DFT results

1. RbMnTe2 (space group No. 119): r2SCAN net magnetization 1.00 μB per atom
2. LiTaN2 (space group No. 166), spin-paired calculation: r2SCAN bulk modulus B 151 GPa
3. Li2Ce2MgIr2 (space group No. 65): r2SCAN net magnetization 0.10 μB per atom
4. lanthanum metaborate (LaB3O6) (space group No. 146), spin-paired calculation: PBE heat of formation -2.71 eV/atom
5. lithium perrhenate (LiReO4) (space group No. 216): r2SCAN net magnetization 0.00 μB per atom
6. YCoB2 (space group No. 62), spin-paired calculation: r2SCAN shear modulus 108 GPa, E 267 GPa
7. CsTiF4 (space group No. 74): r2SCAN highest magnetic moment on any atom 0.68 μB, μ_0M_s 0.00 T, energy of the lowest non-ferromagnetic order relative to the ferromagnetic state -15 meV per magnetic atom
8. K2LaNpO6 (space group Fm-3m): HSE06 calculated band gap E_g 3.16 eV
9. CsFe3(SeO3)2F6 (space group No. 164): r²SCAN+U heat of formation -1.99 eV/atom
10. LiPrPb6 (space group No. 194): r2SCAN (remark: 4f levels left out) calculated band gap E_g 0.00 eV
11. KTlPb2S3 (space group Pm): r²SCAN+rVV10 density 6.13 g/cc, atomization energy per atom 3.41 eV/atom
12. KRuWO6 (space group No. 47): r2SCAN highest magnetic moment on any atom 1.12 μB, μ_0M_s 0.00 T, energy of the lowest non-ferromagnetic order relative to the ferromagnetic state -253.6 meV per magnetic atom
13. BaPd4Ge4 (space group No. 97): r2SCAN net magnetization 0.00 μB per atom
14. Ca2(OH)4·3H2O (space group No. 5): r2SCAN net magnetization 0.00 μB per atom
15. cubic spinel ZIS: HSE06 calculated smallest direct gap 2.48 eV [measured: ZnIn2S4 (hexagonal, P63mc): band gap = 2.5 eV (powder, 300 K, UV-Vis diffuse reflectance)]
16. La4AsP2 (space group No. 36): r2SCAN cell volume per atom 29.8 Å^3/atom
17. Ni2ZnAl2(0001) (space group No. 164), spin-paired calculation: r2SCAN work function 4.40 eV
18. SrZnV2O7 (space group No. 14): r2SCAN cell volume per atom 13.4 Å^3/atom
19. CaBr2·6H2O (space group No. 150): r²SCAN+D3 net magnetization 0.00 μB per atom
20. NaLi2Zn3P3 (space group No. 160): r2SCAN cell volume per atom 15.9 Å^3/atom
21. double perovskite Ba2EuNbO6 (space group No. 225): PBE net magnetization 0.60 μB per atom
22. high-temperature Na2Ti3Cl8: r²SCAN+U heat of formation -1.93 eV/atom
23. BaPbUO6 (space group No. 63): r2SCAN heat of formation -2.46 eV/atom
24. Cs2PbO2 (space group No. 2): HSE06 calculated smallest direct gap 2.70 eV
25. Cs4TiTe4 (space group No. 114): PBE density 3.85 g/cc, atomization energy per atom 2.98 eV/atom
26. Ra3Ac2O6 (space group P-3m1): r2SCAN shear modulus 31.4 GPa, E 83.6 GPa
27. Bi2S11 (space group No. 31), spin-paired calculation: r2SCAN density 2.74 g/cc, atomization energy per atom 2.95 eV/atom
28. YZnTl (space group P63mc): PBE cell volume per atom 23.4 Å^3/atom
29. BeB2C2 (space group Cc): r2SCAN cell volume per atom 7.9 Å^3/atom
30. hcp rhenium (space group No. 194): r2SCAN density 21.04 g/cc, decomposition energy (negative if stable) 0 meV atom⁻¹, atomization energy per atom 7.54 eV/atom, D(E_F) 0.71 per eV per atom [measured: density = 21 g/cm³ (hexagonal, 293.15 K), cohesive energy = 769.9 kJ/mol, or 7.979 eV per atom (atomisation enthalpy at 298 K)]
31. Ba3Ag2AuP3 (space group Cmcm): HSE06 calculated band gap E_g 0.45 eV
32. BaCu3S3 (space group No. 223): r2SCAN heat of formation -0.91 eV/atom